DFT results

crystal  symmetry  system  measured  functional  result
D03 Fe3Ga  -  -  Fe3Ga (Pm-3m): volume 12.67 Å³/atom (diffraction)  MACE-MPA-0 (machine-learned potential)  volume 12.3 A^3/atom
alpha-quartz GeO2  P3221  (0001) surface, 9.5 Å film  -  MACE-MPA-0+D3(BJ) (machine-learned potential)  surface energy 0.82 J/m²